Computed values

orthorhombic Mo-Ir-Co-Ni compound MoIrCoNi (Pmmm)
functional: GGA-PBE
V/N: 12.8 Å³/atom

tetragonal mercury barium copper oxide HgBa2CuO4 (P4/mmm), -3% biaxial strain in the (001) plane
functional: BLYP
V/N: 18.8 Å³/atom

MgSe (P63mc)
functional: GGA-PBE
V/N: 26.9 Å³/atom

trigonal WMo3S2Se6 (P3m1)
functional: rVV10
V/N: 20.6 Å³/atom

WC-type niobium(III) nitride (P-6m2), at 12 GPa
functional: GGA-PBE
V/N: 10.6 Å³/atom
expt.: NbN (P-6m2) at ambient pressure: volume 10.44 Å³/atom (diffraction)

orthorhombic Ni-In-Sn compound Ni3In3Sn2 (Pmm2)
functional: optB88-vdW
V/N: 20.8 Å³/atom

A15 Cr3Ge, +2% biaxial strain in the (001) plane
functional: PET-OMAD-S (machine-learned potential)
V/N: 11.9 Å³/atom

orthorhombic tantalum niobium nitride Ta2NbN3 (Pmm2)
functional: GGA-PBEsol
V/N: 11.2 Å³/atom

cubic AlN (aluminium nitride) (Fm-3m), -1.6% biaxial strain in the (111) plane
functional: r²SCAN
V/N: 8.0 Å³/atom
expt.: unstrained AlN (P63mc): volume 10.43 Å³/atom (diffraction)

θ-Al2Cu (I4/mcm), +2% biaxial strain in the (001) plane
functional: EAM (force field)
V/N: 15.1 Å³/atom
expt.: unstrained Al2Cu (I4/mcm): volume 14.96 Å³/atom (diffraction)

triclinic Rb2VI6O18 (P-1)
functional: PBE+U
V/N: 17.1 Å³/atom

Pt2Mo-type VNi2
functional: PET-OMAD-S (machine-learned potential)
V/N: 11.0 Å³/atom
expt.: volume 11.57 Å³/atom (diffraction)

cubic SiC7 (P-43m), +1.6% biaxial strain in the (001) plane
functional: PET-OMat-S (machine-learned potential)
V/N: 7.1 Å³/atom

rock-salt silver monochloride, +1% biaxial strain in the (001) plane
functional: GGA-PBE
V/N: 22.2 Å³/atom
expt.: unstrained AgCl (Fm-3m): volume 21.33 Å³/atom (diffraction)

Sb2Se3 (Pnma), -0.75% biaxial strain in the (100) plane
functional: PBE+D3(BJ)
V/N: 26.1 Å³/atom
expt.: unstrained Sb2Se3 (Pnma): volume 27.09 Å³/atom (diffraction)

galena (PbS) (Fm-3m), +0.5% biaxial strain in the (001) plane
functional: LDA
V/N: 24.7 Å³/atom
expt.: unstrained PbS (Fm-3m): volume 26.15 Å³/atom (diffraction)

SrPbTi2O6 (Pmm2)
functional: GGA-PBE
V/N: 13.9 Å³/atom

hexagonal tantalum tungsten sulfide TaWS4 (P-6m2), -1.5% biaxial strain in the (0001) plane
functional: PBE+D3(BJ)
V/N: 17.6 Å³/atom

orthorhombic cadmium zinc telluride Cd2ZnTe3 (Cmc2_1)
functional: GGA-PBEsol
V/N: 32.0 Å³/atom

trigonal Ti-Al-Nb-Co compound TiAl2NbCo8 (P3m1)
functional: GGA-PBEsol
V/N: 11.7 Å³/atom

rock-salt HfC (Fm-3m)
functional: GGA-PBEsol
V/N: 12.2 Å³/atom

hexagonal Sn3Si3P8 (P-6), at 1 GPa
functional: PET-OMat-S (machine-learned potential)
V/N: 25.1 Å³/atom

monoclinic GaSc2AlB2N6 (Cm), +2% uniaxial strain along [100]
functional: PET-MAD-S 1.6 (machine-learned potential)
V/N: 10.4 Å³/atom

Ta2NbGe3Si3 (C2)
functional: GGA-PBEsol
V/N: 15.1 Å³/atom